Computed values

Mn-Al-In compound MnAlIn in #74; PET-OMat-S (machine-learned potential) (remark: not the ground state); bulk modulus: 95 GPa
lanthanum aluminum platinum germanide (La4AlPt3Ge4) in #5; r²SCAN; mean distance from Al to its 3 nearest neighbours: 2.478 Å; mean distance from Pt to its 3 nearest neighbours: 2.503 Å
AgInTe2O8 in #12; r2SCANh; calculated smallest direct gap: 1.378 eV
cobalt germanide (CoGe2) in #64, sheared by +1.8% between the [001] and [100] axes; HSE06; density of states within about 0.4 eV of the Fermi level: 0.262 states/eV per atom; energy relative to the unstrained cell: 0.991 meV/atom; shear stress: 1.271 GPa
In3SbSe2 in #71, at 0.5 GPa; PBEsol (remark: without LO-TO splitting); top optical phonon: 166 cm⁻¹
sodium gallium selenide (NaGaSe2) in #122; PBEsol; elastic constant C11: 63.40 GPa; elastic constant C12: 25.10 GPa; elastic constant C13: 25.82 GPa; elastic constant C33: 24.23 GPa; elastic constant C44: 16.46 GPa; highest zone-centre vibration of the computed cell: 253.9 cm⁻¹
titanium gallium carbide (Ti6Ga2C) in #123, -1% axial strain in the [001] direction; PET-MAD-S 1.6 (machine-learned potential); lowest optical phonon at the zone centre (negative if imaginary): 128.5 cm⁻¹
Li2AgIrCl6 in P-3m1; PBEsol; hole mass (harmonic mean over directions): 1.953 m_e
Au-Cu-Zn compound AuCuZn4 in #12; PBEsol; resistivity at 300 K: 5.9 μΩ cm
WMo8 in I4/mmm, +3.6% biaxial strain in the (100) plane, other dimensions held; PET-MAD-S 1.6 (machine-learned potential) (remark: without LO-TO splitting); top optical phonon: 238 cm⁻¹
In3Al2P2As3 in #160; r2SCAN+D3(BJ)-ATM+SOC; energy of formation: -0.45 eV per atom
Be2Sn2PAs3 in #5; PBEsol (remark: doubtful); static permittivity: 14.9
BaLaAuS3 in Cmcm; PBEsol; hole mass (harmonic mean over directions): 0.540 m_e; shear modulus (Hill average): 19.44 GPa; Young's modulus (Hill average): 51.95 GPa; Poisson's ratio (Hill average): 0.336; longitudinal speed of sound in a polycrystal: 3.526 km/s
yttrium nickel gold carbide (Y2NiAuC) in #123; r²SCAN; energy of formation: -0.66 eV per atom
aluminum oxide (Al2O3) in #148; r²SCAN (remark: without LO-TO splitting); top optical phonon: 755 cm⁻¹ [expt.: Al2O3 (corundum, R-3c): highest zone-centre phonon = 751 cm⁻¹ (ceramic, Raman backscattering)]
Ta-Al-Ga compound Ta4AlGa in #97; r²SCAN; resistivity times mean free path, ρλ (along c): 9.892 10⁻¹⁶ Ω m²
potassium magnesium gallium oxide (KMg2GaO4) in #121; r2SCAN50+SOC; calculated smallest direct gap: 7.781 eV
Hf-Pd-Pt compound Hf2PdPt5 in #139; r²SCAN; energy of formation: -1.12 eV per atom
MgZnGe2As4 in Pc; PET-OMat-S (machine-learned potential); volume: 24.6 Å³ per atom
lanthanum indium silicide (LaInSi2) in #164, ε_biax = -4.5% in the (11-20) plane; AM05; density of states within about 0.2 eV of the Fermi level: 0.341 states/eV per atom
silver manganese lead sulfide (Ag2MnPbS4) in #121; r2SCAN-L (remark: doubtful: it includes the strain energy of another functional's geometry); energy of formation: -0.41 eV per atom
Mo-Rh-Pt compound Mo3Rh2Pt in #156; r²SCAN; volume: 14.9 Å³ per atom
lutetium indium vanadium oxide (LuInV2O8) in #119; HSE06; hole mass (harmonic mean over directions): 4.213 m_e; highest zone-centre vibration of the computed cell: 959.4 cm⁻¹
ZrHfS3Te in #156, ε_biax = +1% in the (0001) plane; rVV10; calculated band gap: 0.00 eV
magnesium lead zinc selenide (MgPbZnSe3) in #156, same cell size and shape as MgHgZnSe3; HSE06; mean distance to the nearest neighbour: 2.517 Å; mean distance from the Pb site to its 4 nearest neighbours: 2.838 Å
Au6As2O6SeS in #146; rMS-RPBEl; hole mass (harmonic mean over directions): 1.377 m_e
GeSiO4 in #65, ε_biax = -1% in the (001) plane; PBEsol on HSE06 bands with spin–orbit coupling; electron mobility at 300 K (mean over directions): 363.4 cm²/(V s); electron mobility at 300 K (in the strained plane, on average): 319.9 cm²/(V s); electron mobility at 300 K (normal to the strained plane): 450.6 cm²/(V s)
Ga2Al2Te3Se3 in Cm; rVV10; volume: 27.0 Å³ per atom
SrCaCdAsP in Cmc21; SevenNet-0+D3(BJ) (machine-learned potential); bulk modulus: 48 GPa
calcium niobium oxide (Ca2Nb2O7) in #36, same cell size and shape as Sr2Nb2O7; HISS; calculated band gap: 5.14 eV [expt.: unstrained Ca2Nb2O7 (phase not stated): band gap = 4.3 eV (powder)]
lead telluride (PbTe) in #194, ε_biax = +1.2% in the (11-20) plane; WC (remark: doubtful: the gap is so narrow that the bands may be crossed or inverted); calculated band gap: 0.07 eV [expt.: unstrained PbTe (phase not stated): band gap = 0.3 eV (298 K, from conductivity slope or optical absorption edge, not stated which)]
Au2CuSn in Pm; MACE-MPA-0 (machine-learned potential); volume: 19.6 Å³ per atom